Simulation summary

| Formula | Space group | Case | Theory | Remark | Result | experiment |
|---|---|---|---|---|---|---|
| rhombohedral IrNi3Se8 | #148 | - | r2SCAN | - | bulk modulus B 91 GPa | - |
| tetragonal Os2Si2Sm | #139 | - | r2SCAN | - | bulk modulus B 166 GPa | - |
| monoclinic F3InK | #14 | - | r2SCAN+rVV10 | - | average volume per atom 17.8 Å³/atom | - |
| triclinic Ca3HMn4NaO23Si8 | #1 | - | r2SCAN+U | - | average volume per atom 11.6 Å³/atom | - |
| Sr2MgCl6 | P-3 | ion: Mg, by: vacancy, directions: 1 | a search for hops corrected in HSE06 (with a learned potential, which alone relaxed some or all structures) | - | V_Mg hopping barrier E_mig for the easiest percolating pathway at the HSE06 level 0.62 eV | - |
| rhombohedral Al2Fe4TiW | #160 | - | r2SCAN | - | bulk modulus B 156 GPa | - |
| tetragonal Be4CdH16Mg3 | #81 | - | r2SCAN | - | ΔH_f -0.09 eV/atom | - |
| FeIrTa2O8 | Cmm2 | - | r2SCAN+U | the magnetic order is undecided | total magnetic moment per atom 0.08 μB per atom | - |
| rhombohedral Ir3OsY2(01-12) slab | #166 | - | r2SCAN | - | work function 3.87 eV | - |
| orthorhombic OsPrSi | #62 | - | r2SCAN | 4f moments left out | total magnetic moment per atom 0.00 μB per atom | - |
| HoNi4In | F-43m | (100) surface | RPBE | on (100), next to Ho and Ni | RPBE dissociative adsorption energy of NH3 (adjacent fragments) -0.92 eV | - |
| RbSnGeSiP3 | I4/m | - | r2SCAN+rVV10 | - | bulk modulus B 15 GPa | - |
| monoclinic CuInMg2Se4 | #8 | - | r2SCAN+rVV10 | - | average volume per atom 25.1 Å³/atom | - |
| Ti9Pb2C6 | P-31m | - | r2SCAN | - | total magnetic moment per atom 0.00 μB per atom | - |
| BaY2F8 | C2/m | - | r2SCAN | - | average volume per atom 14.0 Å³/atom | - |
| LiGdHg10Se4S8 | P1 | (01-1) surface | r2SCAN+rVV10 | - | surface formation energy 0.41 J/m² | - |
| tetragonal Bi2MgO4 | #135 | - | r2SCAN | - | static dielectric constant for point-charge screening 12.4 | - |
| Hf4AlPb2N2 | P63/mmc | (0001) surface | r2SCAN+rVV10 | - | work function 4.52 eV | - |
| monoclinic Al2GaInN8Sn2Zn2 | #7 | N monovacancy | a hydrogen-like model (on r2SCAN+rVV10's band mass) | a hydrogen-like estimate | E_C − E_D (DD-RSH-CAM) 0.02 eV | - |
| monoclinic BFLu16O55Zr15 | #6 | - | r2SCAN | - | average volume per atom 15.6 Å³/atom | - |
| orthorhombic Ge4Hf4Pd | #62 | - | r2SCAN | - | average energy of a set of vacancies 1.09 eV | - |
| tetragonal Al2MgSb4Si | #82 | - | HSE06 with spin-orbit coupling | - | ΔE_g (smallest vertical gap minus band gap, HSE06 with SOC) 0.11 eV; decrease in the HSE06 bandgap on including SOC 0.21 eV | - |
| triclinic B26Be2HfMg3 | #1 | - | r2SCAN+rVV10 | - | ΔH_f -0.15 eV/atom | - |
| rhombohedral Ni7Pt25 | #166 | - | r2SCAN | - | modulus of rigidity 81 GPa; Young's modulus 219 GPa | - |
| cubic AsNa3Se3(201) slab | #198 | - | r2SCAN+rVV10 | - | surface formation energy 0.42 J/m² | - |
| SbO(AsO4) | P212121 | - | r2SCAN+rVV10 | - | average volume per atom 14.0 Å³/atom | volume 14.04 Å³/atom (diffraction) |
| orthorhombic FIrN6 | #62 | - | HSE06 | - | computed electronic band gap 1.33 eV | - |
| tetragonal Cu3O4V | #121 | - | PBE0 | - | average volume per atom 11.8 Å³/atom | - |
| hexagonal B6NbTa2 | #191 | - | PBEsol | - | ΔH_f -0.74 eV/atom | - |
| rhombohedral IMo3Se3 | #148 | - | r2SCAN | - | average volume per atom 23.3 Å³/atom | - |
| tetragonal BiInLa2O7 | #91 | - | r2SCAN | no self-trapped carrier was found | electron self-trapping energy 0.00 eV | - |
| monoclinic CoIr3W2 | #11 | - | r2SCAN | - | largest atom-resolved magnetic moment 1.22 μ_B; energy advantage of parallel spin alignment over the best alternative arrangement -8 meV per magnetic atom | - |